First-principles data

tetragonal ordered Li3OCl0.5Br0.5 in P4/mmm, +3.6% strain applied along the [001] axis by PBEsol+D3(BJ) => cell volume per atom 11.6 Å³ per atom
C15 TaV2 in Fd-3m by PBE => cell volume per atom 15.1 Å³ per atom [measured: volume 15.29 Å³/atom (diffraction)]
Ni3Zn3Ge2 in Pm, +0.5% biaxial strain in the (001) plane by PBEsol => cell volume per atom 12.5 Å³ per atom
orthorhombic ordered Sn0.25Ge0.25Si0.5O2 in Cmm2, -1% strain applied along the [100] axis by rigid-ion Morse (force field) => cell volume per atom 9.4 Å³ per atom
cubic vanadium oxide V3O4 in Fd-3m, under biaxial strain of -1.2% in the (001) plane by MACE-MPA-0 (machine-learned potential) => cell volume per atom 11.4 Å³ per atom
rhombohedral ordered Zr0.2Ti0.8N in R-3m by GFN1-xTB (tight binding) => cell volume per atom 9.3 Å³ per atom
ScAlO3 in R-3c by MACE-MPA-0 (machine-learned potential) => cell volume per atom 9.6 Å³ per atom [measured: ScAlO3 (Pnma): volume 9.30 Å³/atom (diffraction)]
orthorhombic HfWSbP in Imm2 by PET-MAD-S 1.6 (machine-learned potential) => cell volume per atom 18.8 Å³ per atom
tetragonal W-Ni-Cu-Al compound W2NiCuAl4 in P4/mmm by PBEsol => cell volume per atom 13.8 Å³ per atom
rhombohedral aluminum telluride Al4Te3 in R-3m by PBEsol => cell volume per atom 23.8 Å³ per atom
orthorhombic potassium rubidium sulfide K5RbS6 in Amm2 by PBE+D3 => cell volume per atom 31.0 Å³ per atom
tetragonal Zr2HfCN2 in I4/mmm by PET-MAD-S 1.6 (machine-learned potential) => cell volume per atom 12.3 Å³ per atom